| Compound | Space group | Case | Theory | Result | experimental value |
|---|---|---|---|---|---|
| rhombohedral Ba$_2$N | R$\bar{3}$m | - | PBEsol | near-Fermi-level density of states (DOS, window half-width ≈ 0.2 eV) 0.668 states/eV per atom; avg. Fermi velocity v$_F$ 2.781 10⁵ m/s; direction-averaged ω$_p$ 2.241 eV; in-plane Drude plasma frequency 2.634 eV; Drude plasma energy ħω_p along the c axis 1.093 eV; direction-averaged ρλ 28.85 10⁻¹⁶ Ω m² | - |
| rock-salt ZnO | Fm$\bar{3}$m | - | PBEsol | compression modulus 187 GPa | bulk modulus = 191 GPa (powder, 300 K, X-ray P-V-T Birch-Murnaghan fit) |
| Mg3ZnO4 | Pm-3m | -2% biaxial strain in the (001) plane | LDA (VWN) | electron band mass 0.29 m0 | - |
| cubic KMgH$_3$ | Pm$\bar{3}$m | -0.75% uniaxial strain along [111] | mBJ | orientationally averaged effective hole mass (harmonic average) 1.121 m0 | - |